DFT results

1. B20 MnSi: DFT-HSE06 total magnetic moment per atom 0.51 μ_B/atom [experiment: saturation moment per atom 0.2 μB (cubic B20, single crystal, SQUID magnetometry)]
2. MnAuP (space group P-62m): SCAN total magnetic moment per atom 1.39 μ_B/atom
3. CuNi4FeS8 (space group F-43m), on the lattice of CuCr4FeS8: DFT-PBEsol total magnetic moment per atom 0.07 μ_B/atom
4. Ni8CO (space group P4/mmm, #123): DFT-PBEsol total magnetic moment per atom 0.23 μ_B/atom
5. CsVMo2O8 (space group P-3m1, #164), 2 GPa: DFT-r2SCAN total magnetic moment per atom 0.17 μ_B/atom
6. PdReSe4 (space group P3m1, #156), 0.5 GPa: DFT-PBE total magnetic moment per atom 0.16 μ_B/atom
7. Sr3FeSn2Sb (space group Cmce, #64): DFT-PBE total magnetic moment per atom 0.00 μ_B/atom
8. MnPTe3, sheet: DFT-HSE06 total magnetic moment per atom 0.96 μ_B/atom